Formula & Space group & System & Method & Remark & Result & experimental value \\
\hline
CsKPdO₂ & C2/m, No. 12 & - & MACE-MPA-0 (machine-learned potential) & - & volume 20.4 Å³ per atom & - \\
CaAu2GaAl & I-4m2 & - & r²SCAN & - & resistivity from phonons at 300 K (in the basal plane) 15.13 μΩ cm; resistivity from phonons at 300 K (along c) 24.38 μΩ cm; electron-phonon coupling constant λ 0.641; electrons' mean free path at 300 K 6.520 nm & - \\
VTi3C4 & I4/mmm & - & r²SCAN & - & resistivity at 300 K 30.3 μΩ cm & - \\
WRh & Pmma, No. 51 & - & r²SCAN & - & volume 14.6 Å³ per atom & - \\
LiAuH₂ & R3̄m, No. 166 & - & LDA & - & formation energy -0.33 eV per atom & - \\
MoSi2-type Ti2Pd & I4/mmm & -2.25% uniaxial strain along [100], other dimensions held & r²SCAN & without LO-TO splitting & highest zone-center phonon frequency 328 cm⁻¹ & - \\
VPt3 & Pm-3m & +3% uniaxial strain along [001], other dimensions held & GGA-PBEsol & - & density of states within about 0.2 eV of the Fermi level 1.121 states/eV per atom; mean Fermi velocity 2.396 10⁵ m/s; spin polarisation near the Fermi level 74.56 %; largest spin moment on one atom 1.455 μB; energy relative to the unstrained cell 15.38 meV/atom; uniaxial stress, positive in tension 10.92 GPa & unstrained VPt3 (phase not stated): ordered moment = 1 μB (for V, 1.7 K, atomically ordered) \\
MgLiAgTiSe₄ & I4̄, No. 82 & - & LDA & - & formation energy -0.89 eV per atom & - \\
Sr₂Y₂AgAuSe₂Te₄ & Amm2, No. 38 & - & vdW-DF3-opt1 & - & volume 27.6 Å³ per atom & - \\
rock-salt CaO & - & -2% (110) biaxial strain & LDA & - & volume 12.8 Å³ per atom & unstrained CaO (Fm-3m): volume = 13.92 Å³/atom (300 K, diffraction) \\
CdZn4Te4S & I-4 & - & PET-MAD-S 1.6 (machine-learned potential) & without LO-TO splitting & highest zone-center phonon frequency 278 cm⁻¹ & - \\
Na₂Li₂SnO₄ & C2/m, No. 12 & under uniaxial strain of -1.5% in the [100] direction & SevenNet-0 (machine-learned potential) & - & energy relative to the unstrained cell 0.955 meV/atom; uniaxial stress, positive in tension -1.617 GPa & - \\
LaInGa & P3m1, No. 156 & - & HSE & - & volume 26.9 Å³ per atom & - \\
ordered Ge₀.₅Si₀.₅C & P4̄m2, No. 115 & - & GFN1-xTB (tight binding) & - & volume 11.8 Å³ per atom & - \\
VPdAl₂ & P4/mmm, No. 123 & - & GGA-PBEsol & without LO-TO splitting & highest zone-center phonon frequency 365 cm⁻¹ & - \\
PdTl2F6 & Fm-3m & - & LDA & doubtful: it includes the strain energy of another functional's geometry & formation energy -1.73 eV per atom & - \\
RuP & Cmcm, No. 63 & - & GGA-PBEsol & - & lattice constant a 3.545 Å; lattice constant b 7.661 Å; lattice constant c 4.369 Å; density 7.392 g/cm³; mean distance to the nearest neighbour 2.272 Å & RuP (Pnma): density = 8.194 g/cm³ (x-ray) \\
CuSn₂ & Fm3̄m, No. 225 & constrained to the PdSn₂ lattice & r²SCAN & doubtful & density of states within about 0.2 eV of the Fermi level 0.486 states/eV per atom; mean Fermi velocity 11.02 10⁵ m/s & - \\
Li2AgIn & F-43m & - & HSE & - & volume 17.8 Å³ per atom & volume = 17.74 Å³/atom (diffraction) \\
InGa₂Al₃Se₃S₃ & P31m, No. 157 & - & PET-MAD-S 1.6+D3(BJ) (machine-learned potential) & - & shear modulus (Hill average) 18.48 GPa; Young's modulus (Hill average) 46.57 GPa; highest zone-centre vibration of the computed cell 412.1 cm⁻¹; energy of mixing from GaAlSeS and InAlSeS in the P3m1 structure 1.721 meV/atom; Poisson's ratio (Hill average) 0.260 & - \\
monoclinic ZrO2 & P21/c & at 5 GPa & HSE & - & computed smallest direct gap 5.471 eV & ZrO2 (monoclinic, P21/c) at ambient pressure: smallest direct gap = 5.3 eV (electron energy loss spectroscopy) \\
Sr₂Ge & Fm3̄m, No. 225 & - & PBEsol on HSE06 bands + SOC & - & electron mobility at 300 K (mean over directions) 56.32 cm²/(V s); electron mobility at 300 K (along the stress) 56.32 cm²/(V s); electron mobility at 300 K (across the stress, on average) 56.32 cm²/(V s); hole mobility at 300 K (mean over directions) 11.06 cm²/(V s); hole mobility at 300 K (along the stress) 11.06 cm²/(V s); hole mobility at 300 K (across the stress, on average) 11.06 cm²/(V s) & - \\
Re2N & P63/mmc & - & TM & - & density of states within about 0.2 eV of the Fermi level 0.377 states/eV per atom & - \\
ordered Ga₀.₅Al₀.₅N & Pmmn, No. 59 & [010]–[001] shear strain: +4.5% & DD-RSH-CAM & - & computed smallest direct gap 4.045 eV & - \\
ilmenite-type NaNbO₃ & - & - & r²SCAN+D3(BJ) & - & computed band gap 4.59 eV & NaNbO3 (Pbcm): band gap = 3.48 eV \\
NaVI₃ & P6₃/mmc, No. 194 & - & HSE & not the ground state & formation energy -1.18 eV per atom & - \\
ScCo₂Ag & P4/mmm, No. 123 & - & GGA-PBEsol & - & density of states within about 0.2 eV of the Fermi level 0.990 states/eV per atom; mean Fermi velocity 2.273 10⁵ m/s; spin polarisation near the Fermi level -84.85 %; shear modulus (Hill average) 69.34 GPa; Young's modulus (Hill average) 180.1 GPa; elastic constant C11 218.8 GPa & - \\
SrZn₂P₂ & I4/mmm, No. 139 & - & MACE-MPA-0 (machine-learned potential) & - & volume 20.8 Å³ per atom & - \\
ordered CaS₀.₇₅Se₀.₂₅ & P4/mmm, No. 123 & at 1 gigapascals & r²SCAN & without LO-TO splitting & highest zone-center phonon frequency 290 cm⁻¹ & - \\
Zr₃PtRh₂Zn₃ & P6̄2m, No. 189 & - & r²SCAN & - & formation energy -0.75 eV per atom & - \\
Y5RuAl4 & P4/mmm & - & r²SCAN & - & resistivity from phonons at 300 K (in the basal plane) 25.33 μΩ cm; resistivity from phonons at 300 K (along c) 36.17 μΩ cm; electron-phonon coupling constant λ 0.201; electrons' mean free path at 300 K 10.87 nm & - \\
Sr₂CdO₃ & Immm, No. 71 & - & GGA-PBEsol & - & formation energy -2.22 eV per atom & - \\